Calculated properties

formula  symmetry  method  volume [Å³/atom]  expt.
Sc2Sb  No. 129  PET-MAD-S 1.6 (machine-learned potential)  23.3  volume 23.09 Å³/atom (293 K, diffraction)
GaCr4Mo  No. 216  optPBE-vdW  12.9  -